Al3Ni2 in R-3m, no. 166 / DFT-PBE / lattice constant a 2.774 Å / lattice constant c 30.95 Å / density 4.789 g/cm³ / mean distance to the nearest neighbour 2.500 Å; vs experiment: Al3Ni2 (hexagonal, P-3m1): density = 4.76 g/cm³
HfOS in P213, no. 198 / DFT-PBEsol / lattice constant a 5.629 Å / density 8.435 g/cm³ / mean distance to the nearest neighbour 2.224 Å / shortest distance from Hf to its first shell of neighbours 2.056 Å / longest distance from Hf to its first shell of neighbours 2.056 Å; vs experiment: a = 5.682 Å (single crystal, X-ray diffraction)
TlInP2 in R3m, -1% biaxial strain in the (11-20) plane / DFT-PBE / lattice constant a 4.244 Å / lattice constant c 20.69 Å / density 5.834 g/cm³ / mean distance to the nearest neighbour 2.582 Å / shortest distance from P to its first shell of neighbours 2.567 Å / longest distance from P to its first shell of neighbours 2.629 Å
FeSi-type RuSi in P213 / DFT-PBEsol / lattice constant a 4.695 Å / density 8.288 g/cm³ / mean distance to the nearest neighbour 2.386 Å; vs experiment: a = 4.703 Å (FeSi type), density = 8.25 g/cm³ (FeSi type)
ordered Ge0.25Si0.75C in P3m1, no. 156, (0001) in-plane biaxial strain of -1% / DFT-PBEsol / lattice constant a 3.083 Å / lattice constant c 10.22 Å / density 4.044 g/cm³ / mean distance to the nearest neighbour 1.886 Å / shortest distance from Ge to its first shell of neighbours 1.918 Å / longest distance from Ge to its first shell of neighbours 1.986 Å
LaCo3B4O12 in R32, no. 155, (0001) in-plane biaxial strain of +3% / DFT-PBEsol / lattice constant a 9.623 Å / lattice constant c 7.080 Å / density 4.833 g/cm³ / mean distance to the nearest neighbour 1.518 Å / shortest distance from B to its first shell of neighbours 1.373 Å / longest distance from B to its first shell of neighbours 1.423 Å
CsTlBr2 in P-3m1, no. 164 / DFT-PBE / lattice constant a 4.892 Å / lattice constant c 8.551 Å / density 4.658 g/cm³ / mean distance to the nearest neighbour 3.491 Å
W3MoO12 in P4 / DFT-PBEsol / lattice constant a 5.239 Å / lattice constant c 7.881 Å / density 6.443 g/cm³ / mean distance to the nearest neighbour 1.827 Å / shortest distance from W to its first shell of neighbours 1.753 Å / longest distance from W to its first shell of neighbours 1.904 Å
LiPCrO4 in Pnma, no. 62 / PBE+U / lattice constant a 10.25 Å / lattice constant b 6.342 Å / lattice constant c 4.776 Å
AuBr, two-dimensional crystal, +3% in-plane uniaxial strain perpendicular to the shortest lattice vector / DFT-PBEsol (remark: doubtful) / lattice constant a 5.826 Å / mean distance to the nearest neighbour 2.486 Å / shortest distance from Br to its first shell of neighbours 2.486 Å / longest distance from Br to its first shell of neighbours 2.486 Å
Mg2SSe in R-3m / DFT-PBE / lattice constant a 3.793 Å / lattice constant c 18.59 Å / density 3.432 g/cm³ / mean distance to the nearest neighbour 2.665 Å
CdHg2Te3 in C2, no. 5, +1.5% axial strain in the [100] direction / DFT-PBEsol / lattice constant a 7.908 Å / lattice constant b 4.520 Å / lattice constant c 10.16 Å / density 8.206 g/cm³ / mean distance to the nearest neighbour 2.748 Å / shortest distance from Cd to its first shell of neighbours 2.805 Å